Q: What does PBEsol give for CaMg2Bi2 (P-3m1)?
A: The CBM effective mass is 0.04 m_0.

Q: What does r²SCAN give for AlCuNi (I4mm)?
A: The in-plane ρ0 × λ (⊥ c) is 7.208 10⁻¹⁶ Ω m² and the ρλ figure of merit for c-axis transport is 7.805 10⁻¹⁶ Ω m².

Task: estimate the PBE result for ZnO (-1.6% (0001) biaxial strain).
Answer: cell volume per atom 12 Å^3/atom
When unstrained ZnO (P63mc) is measured, the volume is 11.80 Å³/atom (diffraction).

Q: What does CHGNet 0.3.0 (machine-learned potential) give for Ru3Mo (Pm-3m)?
A: The GH is 34.91 GPa, the E_VRH is 100.4 GPa, the C11 is 285.8 GPa, the C12 is 260.3 GPa, the C13 is 259.4 GPa and the C33 is 284.4 GPa.

Q: What does PBEsol give for MoNbTaC2 (R3m)?
A: The in-plane ρ0 × λ (⊥ c) is 9.617 10⁻¹⁶ Ω m², the ρλ figure of merit for c-axis transport is 7.375 10⁻¹⁶ Ω m², the polycrystalline Poisson's ratio ν (Hill average) is 0.278, the polycrystalline longitudinal sound velocity is 6.757 km s⁻¹, the transverse acoustic velocity vT in polycrystalline form is 3.744 km s⁻¹ and the θD^el is 540.1 K.

Q: What does SevenNet-l3i5 (machine-learned potential) give for hcp Mg (P6_3/mmc) (+1% (0001) biaxial strain)?
A: The E(ε) − E(0) is 0.664 meV per atom and the average in-plane stress (tensile positive) is 0.459 GPa.

Task: estimate the MACE-MPA-0 (machine-learned potential) result for WNbCN (P3m1).
Answer: cell volume per atom 11 Å^3/atom

Task: estimate the WC result for AlRu2Mo (Fm-3m).
Answer: theoretical Eg 0.0 eV